Computed values

rhombohedral WTaC2 (R-3m, #166), uniaxially strained by +1.6% along [1-100] by PET-OMat-S (machine-learned potential) → cell volume per atom 10.9 Å3/atom
trigonal ordered Ge0.625Si0.375 (P3m1, #156), uniaxially strained by +1.6% along [1-100] by Tersoff (force field) → cell volume per atom 21.8 Å3/atom
tetragonal Nb2YLaO8 (I-4, #82) by SevenNet-l3i5+D3(BJ) (machine-learned potential) → cell volume per atom 13.4 Å3/atom
rutile niobium(IV) oxide (P42/mnm, #136) by DFT (r2SCAN) → cell volume per atom 11.8 Å3/atom; vs experimental value: NbO2 (I41/a): volume 11.72 Å³/atom (diffraction)
cubic Bi2CaO4 (Fd-3m, #227) by DFT-PBE → cell volume per atom 17.9 Å3/atom
orthorhombic VTaO5 (Pmn21, #31), (010) biaxial strain, ε = +0.8% by DFT-PBE → cell volume per atom 13.4 Å3/atom; vs experimental value: unstrained VTaO5 (Pnma): volume 16.19 Å³/atom (diffraction)
monoclinic Ni2Pt3Co (C2/m, #12) by DFT-PBEsol → cell volume per atom 13.0 Å3/atom
monoclinic ordered Cs0.5Rb0.5GeBr3 (Pm, #6) by PET-MAD-S 1.6 (machine-learned potential) → cell volume per atom 37.8 Å3/atom